C8H12ClNO2 (Cc): theory against experiment

### Volume
| source | value | notes |
|---|---|---|
| r²SCAN+rVV10 | 9.47 Å³/atom | calculated |
| experiment | 10.14 Å³/atom | 293 K, diffraction |